Q: What does DFT-PBE give for monoclinic CoNiGeSi (Pm)?
A: The volume is 13 Å3/atom.

Q: What does DFT-r2SCAN give for rhombohedral Al2Se3 (aluminum selenide) (R3) (ε_biax = +1.5% in the (0001) plane)?
A: The ε_⊥ (normal to the (0001) plane) is -0.732 %.

Q: What does PBE0 give for trigonal HfSSe (P3m1)?
A: The calculated band gap is 1.9 eV.

Q: What does DFT-r2SCAN give for orthorhombic Ti2CuAl (Cmmm) (at a pressure of 4 GPa)?
A: The maximum first-shell Cu–neighbour separation r_max is 2.862 angstrom and the change in cell volume is -2.848 %.

Q: What does DFT-PBEsol give for monoclinic In2Ga2SbBi3 (Pm)?
A: The shortest bond length from Ga to its first coordination sphere is 2.898 angstrom and the maximum first-shell Ga–neighbour separation r_max is 3.009 angstrom.

Q: What does HSE06@PBE give for monoclinic SrSn2O3 (P2_1/m)?
A: The calculated band gap is 1.9 eV.

Task: estimate the PBE+D3(BJ) result for monoclinic HfPtS4 (P2/m) (-2% uniaxial strain parallel to [100]).
Answer: lowest zone-centre optic mode frequency (negative when imaginary) -83.43 cm⁻¹

Q: What does DFT-r2SCAN give for tetragonal CdSnO2 (P4mm)?
A: The calculated band gap is 0.7 eV.

Task: estimate the DFT-PBEsol result for cubic rubidium hexafluoromanganate(IV) (+1.6% (111) biaxial strain, out-of-plane dimension fixed).
Answer: magnetization M 0.3 μB per atom

Task: estimate the DFT-PBE result for a sheet of TaWS4.
Answer: ΔH_f -0.9 eV/atom

Q: What does WC give for Nb2GaCo3 (P63/mmc)?
A: The DOS within ~0.4 eV of E_F is 1.282 states/eV per atom.

Task: estimate the DFT-r2SCAN result for Rb4HgP2 (R-3m) (remark: doubtful: it includes the strain energy of another functional's geometry).
Answer: ΔH_f -0.5 eV/atom

Task: estimate the DFT-r2SCAN result for tetragonal In2AlAs3 (I-4m2).
Answer: volume 26 Å3/atom

Q: What does MACE-MPA-0 (machine-learned potential) give for AlW7 (Cmmm)?
A: The volume is 16 Å3/atom.

Q: What does DFT-PBEsol give for RhCo (R-3m)?
A: The ΔH_f is 0.1 eV/atom.

Q: What does rev-vdW-DF2 give for rock-salt zirconium nitride?
A: The volume is 12 Å3/atom.
As measured, it has a volume of 11.99 Å³/atom (diffraction).

Q: What does GW (G₀W₀@LDA) give for alpha-cesium chloride (Pm-3m) (+1.5% (001) biaxial strain, out-of-plane dimension fixed)?
A: The calculated minimum direct energy gap is 7.683 eV.
Experiment gives unstrained CsCl (CsCl type, Pm-3m) a band gap of 8.3 eV (mostly low-temperature values).

Task: estimate the vdW-DF-cx result for C15 CaAl2 (Fd-3m) (at 1 GPa).
Answer: DOS within ~0.2 eV of E_F 0.469 states/eV per atom

Q: What does DFT-r2SCAN give for cubic Li2AuSn (F-43m)?
A: The volume is 17 Å3/atom.
Measurements on it find a volume of 16.68 Å³/atom (diffraction).

Task: estimate the DFT-PBEsol result for ZrHfMo4N6 (P-3m1).
Answer: DOS within ~0.4 eV of E_F 0.346 states/eV per atom

Task: estimate the DFT-PBE result for PtNiCu2 (C2/m) (at 4.5 GPa).
Answer: lowest zone-centre optic mode frequency (negative when imaginary) 110.6 cm⁻¹

Q: What does PET-MAD-S 1.6 (machine-learned potential) give for InSbS2 (P-6m2)?
A: The volume is 26 Å3/atom.

Task: estimate the DFT-r2SCAN result for a sheet of GeSb2Se2Te2 (-1% in-plane uniaxial strain perpendicular to the shortest lattice vector) (remark: doubtful: the k-points may have missed a band edge, or a crossing of bands).
Answer: CBM depth below vacuum 3.9 eV

Q: What does DFT-PBE give for alpha-Ti (P63/mmc)?
A: The DOS within ~0.2 eV of E_F is 1.091 states/eV per atom.